Simulation summary

crystal; space group; case; method; volume [Å³ per atom]; expt.
trigonal RuCoAg2Al6; P3m1; -; r²SCAN; 15.8; -
tetragonal YBa2Ag3O6; P4/mmm; at 16 GPa; MACE-MPA-0 (machine-learned potential); 15.3; -
orthorhombic MnCo2B4; Immm; -; PET-OMat-S (machine-learned potential); 7.6; -
cubic tellurium (Te); Pm-3m; at 6 GPa; PBEsol+D3(BJ); 27.8; Te (P3121) at ambient pressure: volume = 33.94 Å³/atom (diffraction)
monoclinic Ti2W3Ni; C2; at 4 GPa; PBEsol; 14.8; -
HfGa2-type TiAl2; -; -; PET-OMAD-S (machine-learned potential); 15.6; TiAl2 (Cmmm): volume = 16.09 Å³/atom (diffraction)
Zr2SOH2Br2; Pm; -; rev-vdW-DF2; 17.1; -
fluorite-type PtSn2; Fm-3m; +1.5% biaxial strain in the (111) plane; PET-OMat-S (machine-learned potential); 23.4; unstrained PtSn2 (Fm-3m): volume = 22.25 Å³/atom (diffraction)
cubic silane (SiH4); I-43m; -2.4% biaxial strain in the (111) plane; MACE-MPA-0+D3(BJ) (machine-learned potential); 12.1; -
cubic yttrium hexaboride (YB6); Pm-3m; +1% uniaxial strain along [111]; PET-MAD-S 1.6 (machine-learned potential); 9.6; -
Mo4AlGeC2; P-6m2; -; PET-OMat-S (machine-learned potential); 13.4; -
tetragonal HfNbF6; I4/mmm; -; AM05; 17.6; -
monoclinic La3Ru2Pb3; C2/m; -; PBEsol; 26.0; -
orthorhombic MoIrCo5Al; Amm2; -; r²SCAN; 11.6; -
rhombohedral Fe6ZnSi; R-3m; -; PET-OMat-S (machine-learned potential); 11.3; -
orthorhombic Ta3FePt; Cmme; -; EAM (force field); 16.1; -